HSE06@PBE predicts that a sheet of monoclinic InSe (C2/m) (3 layers) has a calculated E$_g$^dir of 2.052 eV. Experiment gives bulk InSe (hexagonal layered) a smallest direct gap of 1.4 eV.
HSE06 predicts that an isolated sheet of rhombohedral BN (4 layers) has a calculated E$_g$^dir of 5.632 eV. Experimentally, BN (hexagonal (layered), P63/mmc) has a smallest direct gap of 6.42 eV (film, 300 K, photocurrent excitation spectroscopy).
PBE0@PBE gives a (110) film of KCl (about 11 Å thick) a calculated E$_g$^dir of 6.304 eV.
revPBE+D3(BJ) gives a 2H-GeC(10$\bar{1}$0) slab (16.9 Å film, hydrogen-capped) a calculated E$_g$^dir of 2.726 eV.
PBEsol gives a MgCd$_4$Se$_3$Te$_2$(11$\bar{2}$0) slab (R3m) (6.6 Å film) a calculated E$_g$^dir of 1.604 eV.
HSE06@PBE predicts that the (001) surface of ZrS2 (P21/c) (6.2 Å film) has a calculated E$_g$^dir of 2.208 eV.
HSE06@PBE gives a fluorite CdF$_2$(111) slab (Fm$\bar{3}$m) (9.3 Å film) a calculated E$_g$^dir of 5.518 eV. As measured, bulk CdF2 (Fm-3m) has a smallest direct gap of 8.7 eV.
HSE06 gives rock-salt PbSe (Fm-3m) a calculated E$_g$^dir of 0.844 eV. In the lab, it shows a smallest direct gap of 0.29 eV (rocksalt, 300 K).
HSE06@PBE gives the (001) surface of diamond cubic Si (Fd-3m) (9.6 Å film, hydrogen-capped) a calculated E$_g$^dir of 1.991 eV. As measured, bulk Si (Fd-3m) has a smallest direct gap of 3.4 eV (298 K, at Γ).
HSE06@PBE gives an ordered Hg$_{0.5}$Zn$_{0.5}$S(11$\bar{2}$0) slab (P3m1) (5.9 Å film) a calculated E$_g$^dir of 2.791 eV.
PBEsol gives an ordered In$_{0.5}$Ga$_{0.5}$P(100) slab (Pmn2$_1$) (4.0 Å film) a calculated E$_g$^dir of 1.794 eV. Measurements on bulk In0.5Ga0.5P (alloy, F-43m) find a band gap of 1.9 eV (295 K).
AM05 gives an ordered Sc$_{0.75}$In$_{0.25}$N(100) slab (I4/mmm) (9.0 Å film) a calculated E$_g$^dir of 1.201 eV.
PBE gives a Li$_3$Bi(0001) slab (P6$_3$/mmc) (16.9 Å film) a calculated E$_g$^dir of 1.001 eV.
PBEsol gives the (11-20) surface of In2NP (R3m) (3.8 Å film) a calculated E$_g$^dir of 1.688 eV.
PBEsol+D3(BJ) predicts that B1 ZnO has a calculated E$_g$^dir of 2.595 eV. Measurements on ZnO (P63mc) find a band gap of 3.2 eV (bulk).
HSE06+D3(BJ) gives a BaAgAs(11$\bar{2}$0) slab (P6$_3$/mmc) (4.6 Å film) a calculated E$_g$^dir of 1.332 eV.
HSE06 gives a cubic Na$_3$Bi(110) slab (5.4 Å film) a calculated E$_g$^dir of 0.375 eV. In experiments on Na3Bi (bilayer (two triple layers), (001) oriented, P63/mmc), the band gap is 0.41 eV (few layers, film, 2 layers, 5 K, scanning tunnelling spectroscopy).
RPBE predicts that 2H-CuAlO$_2$ has a calculated E$_g$^dir of 2.608 eV.
HSE06@PBE predicts that the (110) surface of LiSi2N3 (Cmc21) (9.2 Å film) has a calculated E$_g$^dir of 5.181 eV.
r²SCAN gives the (001) surface of GeSiO4 (P-421m) (16.7 Å film) a calculated E$_g$^dir of 1.498 eV.
HSE06 predicts that the (11-20) surface of Al2NP (R3m) (3.4 Å film) has a calculated E$_g$^dir of 3.749 eV.
PBE0@PBE predicts that a monoclinic GaAlO$_3$(100) slab (17.7 Å film) has a calculated E$_g$^dir of 5.509 eV. When GaAlO3 (alloy, R-3c) is measured, the band gap is 6.45 eV (film, XPS energy-loss onset).
HSEsol predicts that ScSbSe2Te (R3m) has a calculated E$_g$^dir of 0.996 eV.
PBEsol predicts that the (11-20) surface of Ga5PAs4 (R3m) (7.9 Å film) has a calculated E$_g$^dir of 1.389 eV. In the lab, GaP0.2As0.8 (alloy, F-43m) shows a band gap of 1.67 eV (polycrystal, 1e+17 carriers per cm³, 300 K, direct, electroreflectance).